Computed values

## intermetallic CuAuAg$_3$ (C2/c)
MACE-MPA-0 (machine-learned potential) results
Debye temperature from elastic constants: 193.7 K

## intermetallic ScMo$_5$ (Cmmm)
DFT (PBEsol) results
Debye temperature from elastic constants: 434.8 K

## cesium rubidium vanadium nitride (CsRbV$_2$N$_4$) (F-43m)
DFT (r2SCAN) results
Debye temperature from elastic constants: 410.7 K

## intermetallic ZrAuGa (Pnma)
DFT (PBEsol) results
Debye temperature from elastic constants: 326.4 K

## Ba3Ga4Si2 (C2/m)
DFT (PBEsol) results
Debye temperature from elastic constants: 299.8 K

## Ti3Fe5RuGe3 (Imm2)
PET-OMat-S+D3(BJ) (machine-learned potential) results
Debye temperature from elastic constants: 571.9 K

## BZO (I4/mcm)
hybrid DFT (HSE06) results
remark: doubtful: two programs disagree under PBEsol
Debye temperature from elastic constants: 533.1 K
experimental value: BaZrO3 (Pm-3m): Debye temperature 544 K (from elastic constants, ultrasonic pulse echo)

## intermetallic HfZr$_3$Nb (P-1)
DFT (PBEsol) results
Debye temperature from elastic constants: 223.2 K

## hafnium titanium zirconium oxide (HfTiZr$_2$O$_2$) (Pm)
MACE-MPA-0 (machine-learned potential) results
Debye temperature from elastic constants: 412.3 K

## Ga$_5$P$_2$Sb$_3$ (Imm2)
PET-OMAD-S (machine-learned potential) results
Debye temperature from elastic constants: 286.8 K

## intermetallic Ti$_4$MoBi (C2/m)
DFT (PBEsol) results
Debye temperature from elastic constants: 360.0 K

## intermetallic VPd$_2$Ag (P4/mmm)
DFT (PBEsol) results
Debye temperature from elastic constants: 345.5 K

## scandium bismuth telluride (Sc$_2$BiTe) (C2/m)
DFT (r2SCAN) results
Debye temperature from elastic constants: 259.3 K

## cobalt ruthenium phosphide (CoRuP$_2$) (P2$_1$/m)
DFT (PBEsol) results
Debye temperature from elastic constants: 539.8 K

## cobalt nickel boride (CoNiB$_2$) (C2/m)
DFT (PBEsol) results
Debye temperature from elastic constants: 723.3 K

## Al$_6$AsP$_5$ (R3)
PET-MAD-S 1.6+D3(BJ) (machine-learned potential) results
Debye temperature from elastic constants: 511.2 K